Simulation summary

Crystal; Symmetry; Case; Functional; Atomic volume [Å³ per atom]; lab value
cubic Cs2NaAlF6; Fm-3m, No. 225; (001) in-plane biaxial strain of +2%; HSE; 16.5; unstrained Cs2NaAlF6 (R-3m): volume 16.42 Å³/atom (diffraction)
RhAl3; Pm-3n, No. 223; -; r²SCAN; 14.5; -